- SiC2N4 (space group Pn-3m, no. 224), cobalt dopant on a carbon site (CoC), substitution level 1/16: r2SCAN (remark: doubtful) substitutional energy 4.57 eV
- CuMnSnSe4 (space group Imma, no. 74), neutral tin-on-manganese antisite (SnMn), supercell size: 28 atoms, reference: pure elements: HSE06 (remark: doubtful: it includes the strain energy of another functional's geometry) E_f 1.53 eV
- Cd2Ir2Al3Sn (space group Cm, no. 8): r2SCAN average volume per atom 18.3 Å³ per atom
- 2H-niobium disulphide: rVV10 a 3.376 Å, unit-cell edge length c 12.00 Å [measured: a = 3.33, c = 11.95 Å (X-ray diffraction)]
- Ta2S, vanadium dopant on a tantalum site (13-fold site) in a sheet, V doping level: 25%: r2SCAN (remark: doubtful: the moment doesn't fit the electron count, so bands are partly filled on this k-mesh) computed highest occupied to lowest unoccupied eigenvalue gap 0.000 eV
- Zr2CuZn6, (0001) surface slab, ~11 Å thick, indexed on the ordered crystal's axes, outermost Zn replaced by Hg: WC mean density of states in a window of roughly ±0.2 eV centred on E_F 0.698 states/eV per atom
- CuSe2Cl (space group P21/c), sheet, 2 layers: r²SCAN+D3(BJ)-ATM IP 5.70 eV
- Ag2S3(100) surface (space group Fdd2, no. 43), 12.0 Å thick: LDA electron affinity (EA) 4.69 eV
- InSn3 (space group I4/mmm, no. 139): r2SCAN mean density of states in a window of roughly ±0.4 eV centred on E_F 0.505 states/eV per atom
- HfTiSi (space group P-62m, no. 189): HSE06 mean density of states in a window of roughly ±0.2 eV centred on E_F 0.344 states/eV per atom
- NbW4Mo5 (space group P4/mmm, no. 123): r²SCAN+SOC computed band-gap energy 0.00 eV
- V2TiMoS8 (space group Pmm2), neutral Mo-on-V antisite (site 1 of 2), 24-atom cell, from the pure elements: r2SCAN (remark: doubtful: it includes the strain energy of another functional's geometry) E_f 0.54 eV